compound & space group & system & functional & remark & result & measured \\
\hline
hexagonal LaCl$_3$ (0001) & - & t$_{film}$ = 4.3 Å & GGA-PBEsol & - & electron affinity (EA) 3.39 eV & - \\
W2Se3S & Cm & sheet, 1 layer & PBE+D3(BJ) & - & energy of cleavage 0.57 J/m2 & - \\
SnSi$_2$Ge$_3$ & Imm2, #44 & - & GGA-PBEsol & - & polycrystalline shear modulus in the Voigt-Reuss-Hill approximation 46.87 GPa; Hill Young's modulus E$_H$ 115.2 GPa; isotropic Poisson ratio (VRH) 0.229; calculated Vickers hardness (empirical relation) 7.077 GPa; polycrystalline P-wave velocity 5.371 km s⁻¹ & - \\
CrCl$_3$ (chromium chloride) & - & nanosheet & GGA-PBEsol & - & computed electronic band gap 1.77 eV & - \\
Mn$_2$P (manganese phosphide) & P$\bar{6}$2m, #189 & As atom occupying a P lattice site (site 2 of 2), 16.7% As substitution & PW91 & - & DOS near E$_F$ (about ±0.4 eV) 0.873 states/eV per atom; degree of spin polarisation around E$_F$ 17.92 %; total spin magnetic moment of the cell 23.8 Bohr magnetons; largest single-site spin moment (m$_{max}$) 2.906 Bohr magnetons & - \\
ZrC (zirconium carbide) & P6$_3$/mmc, #194 & - & LDA & doubtful & DOS near E$_F$ (about ±0.4 eV) 0.178 states/eV per atom & - \\
γ-GaSe & R3m & sheet, 1 layer & r2SCAN+D3(BJ) & - & electron affinity (EA) 3.61 eV & GaSe (phase not stated): electron affinity = 3.35 eV \\
Pb4C3Ge & P3m1 & (11-20) surface, 5.9 Å film & GGA-PBE & - & work function φ 3.52 eV & - \\
Na$_4$SiGeS$_4$O$_2$ & Cm, #8 & - & SevenNet-l3i5 (machine-learned potential) & - & ΔE$_f$ -1.34 eV atom⁻¹ & - \\
Ta$_5$NbN$_6$ (tantalum niobium nitride) & P$\bar{6}$2m, #189 & (10$\bar{1}$0)-oriented surface, t$_{film}$ = 9.0 Å & GGA-PBEsol & - & DOS near E$_F$ (about ±0.2 eV) 0.452 states/eV per atom & - \\
W$_3$MoN$_4$ (tungsten molybdenum nitride) & Pmn2$_1$, #31 & - & r²SCAN & - & ΔE$_f$ -0.23 eV atom⁻¹ & - \\
PbGe (lead germanide) & F$\bar{4}$3m, #216 & - & TPSS & - & DOS near E$_F$ (about ±0.4 eV) 0.171 states/eV per atom & - \\
ZrTiGe2Si2 & C2 & - & PET-MAD-S 1.6 (machine-learned potential) & - & atomic volume 16.3 Å³/atom & - \\
B20 FeSi & - & - & HSEsol & - & computed lowest direct bandgap 1.458 eV & smallest direct gap = 0.07 eV (cubic FeSi (B20), single crystal, 7 K, spectroscopic ellipsometry) \\
rock-salt InN & Fm-3m & (001) surface, 9.3 Å film & PW91 & - & work function φ 4.23 eV & - \\
MgZn$_3$S$_4$ (magnesium zinc sulfide) & Pmn2$_1$, #31 & (100)-oriented surface, t$_{film}$ = 3.8 Å & PBE+D3(BJ) & - & ionization potential 6.22 eV & - \\